Simulation summary

compound & symmetry & case & method & remark & result & experiment \\
\hline
cubic Ba$_2$O$_6$PbZr & #225 & uniaxial [111] strain of +1%, laterally clamped & DFT-PBEsol & - & E$_{strain}$ 1.090 meV atom⁻¹; uniaxial tensile stress (negative in compression) 2.300 GPa & - \\
monoclinic CoPtSe$_4$ & #10 & - & DFT-r2SCAN & doubtful: it includes the strain energy of another functional's geometry & enthalpy of formation -0.37 eV/atom & - \\
monoclinic ordered Lu$_2$P$_{0.5}$As$_{0.5}$Bi & #10 & - & DFT-PBEsol & without LO-TO splitting & highest phonon wavenumber at q = 0 (without LO–TO splitting) 265 cm⁻¹ & - \\
monoclinic Br$_6$HfTl$_2$ & #12 & - & DFT-r2SCAN & - & atomic volume 33.2 Å³ per atom & - \\
orthorhombic ordered Zr$_{0.5}$Ti$_{0.5}$N & #59 & - & HISS+SOC & - & D(E) averaged from about 0.2 eV below to about 0.2 eV above E$_F$ 0.297 states/eV per atom & - \\
D022 MoNi$_3$ & #139 & - & MACE-MPA-0 (machine-learned potential) & - & elastic tensor component C$_{44}$ 136.8 GPa; ν$_H$ 0.319; isotropic aggregate V$_P$ 6.470 km/s; transverse sound velocity v$_t$ of the polycrystalline aggregate 3.334 km/s; θ$_D$^el 485.4 K & - \\
cubic Li$_2$RhSb & #216 & - & DFT-r2SCAN & - & atomic volume 15.1 Å³ per atom & - \\
Zr2Pt2Se7Te & P3m1 & +1.5% uniaxial strain along [1-100] & HSE06+D3(BJ) & - & atomic volume 22.2 Å³ per atom & - \\
tetragonal CaLi$_2$OTe & #123 & - & BLYP & - & atomic volume 18.2 Å³ per atom & - \\
monoclinic ordered Ba$_{0.5}$Sr$_{0.5}$N$_3$Cl & #6 & - & DFT-r2SCAN & - & effective mass of electrons 1.10 mₑ & - \\
tetragonal MnRh$_2$Ta & #123 & - & DFT-PBEsol & - & computed E$_{gap}$ 0.00 eV & - \\
monoclinic HgNa$_2$S$_3$SeSi & #8 & - & PBEsol+D3 & - & computed minimum direct band gap 1.738 eV & - \\
orthorhombic AlCo$_3$W$_2$ & #65 & (001) biaxial strain, ε = -1.2% & EAM (force field) & doubtful: it relaxed to a cell whose proportions differ from the given one's by over 8% & E$_{strain}$ 1.964 meV atom⁻¹; mean in-plane stress σ$_∥$ (positive = tensile) -1.897 GPa & - \\
tetragonal Mo$_5$Ta$_2$Ti & #139 & - & mBEEF & - & atomic volume 15.8 Å³ per atom & - \\
tetragonal perovskite O$_3$SnTi & - & - & DFT-PBEsol & - & bulk modulus B$_0$ 76 GPa & O3SnTi (R-3): bulk modulus 23 GPa (synchrotron powder diffraction in a diamond anvil cell to 19 GPa) \\
Heusler Fe$_2$GaMn & - & - & DFT-r2SCAN & not the ground state; doubtful; without LO-TO splitting & highest phonon wavenumber at q = 0 (without LO–TO splitting) 276 cm⁻¹ & - \\
rhombohedral AuCl$_6$Cu & #148 & - & HISS & - & atomic volume 22.6 Å³ per atom & - \\
LiIrSe2 & P-3m1 & - & GAM & doubtful & average electronic part of the relative permittivity 13.70; directionally averaged long-wavelength refractive index 3.701 & - \\
monoclinic Al$_3$CuSc$_2$ & #8 & - & DFT-r2SCAN & - & D(E) averaged from about 0.2 eV below to about 0.2 eV above E$_F$ 0.622 states/eV per atom; unscreened plasma energy averaged over polarisation directions 4.010 eV; product of resistivity and electron mean free path, averaged over directions 13.16 10⁻¹⁶ Ω m² & - \\
tetragonal Ge$_3$Ta$_2$ & #139 & - & DFT-HSE06 & without LO-TO splitting & highest phonon wavenumber at q = 0 (without LO–TO splitting) 202 cm⁻¹ & - \\
cubic MgRhRuZr & #216 & - & HSEsol & - & frequency of the lowest Γ-point optical mode (negative values denote imaginary frequencies) 186.3 cm⁻¹ & - \\
rhombohedral AsCdSbSn & #160 & uniaxial [0001] strain of +4.5%, laterally clamped & DFT-PBEsol & - & D(E) averaged from about 0.2 eV below to about 0.2 eV above E$_F$ 0.104 states/eV per atom; E$_{strain}$ 13.16 meV atom⁻¹; uniaxial tensile stress (negative in compression) 2.841 GPa & - \\
hexagonal CuSn & #191 & - & DFT-HSE06 & doubtful: it includes the strain energy of another functional's geometry & ΔE relative to P63/mmc 75.76 meV atom⁻¹ & - \\
rhombohedral ordered In$_{0.5}$Al$_{0.5}$P$_{0.25}$Sb$_{0.75}$ & #160 & - & DFT-PBEsol & without LO-TO splitting & highest phonon wavenumber at q = 0 (without LO–TO splitting) 404 cm⁻¹ & - \\